| formula | symmetry | system | observed | theory | average volume per atom [Å³/atom] |
|---|---|---|---|---|---|
| Cd2SeTe | R3m, no. 160 | (0001) plane strained biaxially by -1% | - | revPBE+D3(BJ) | 30.9 |
| NiPd2PtSi4 | Pm, no. 6 | +3% uniaxial deformation along [010] | - | DFT-PBEsol | 14.1 |
| 8H-silicon carbide | P6_3mc, no. 186 | +0.8% uniaxial deformation along [1-100] | unstrained SiC (8-layer polytype, P63mc): volume = 10.34 Å³/atom (diffraction) | PET-MAD-S 1.6+D3(BJ) (machine-learned potential) | 10.3 |
| Cr3Si-type trimolybdenum silicide | - | - | volume = 14.64 Å³/atom (diffraction) | DFT-PBEsol | 14.4 |
| Ru3NiSi4 | Pm | - | - | PET-OMat-S (machine-learned potential) | 13.3 |
| NbTaY2O8 | P-4m2, no. 115 | - | - | PET-MAD-S 1.6 (machine-learned potential) | 14.7 |
| Al2Ga2CdMgO8 | Imm2, no. 44 | +1% uniaxial deformation along [100] | - | CHGNet 0.3.0 (machine-learned potential) | 10.9 |
| zinc(II) selenide | - | (111) plane strained biaxially by +1% | unstrained ZnSe (F-43m): volume = 22.76 Å³/atom (diffraction) | DFT-PBE | 23.9 |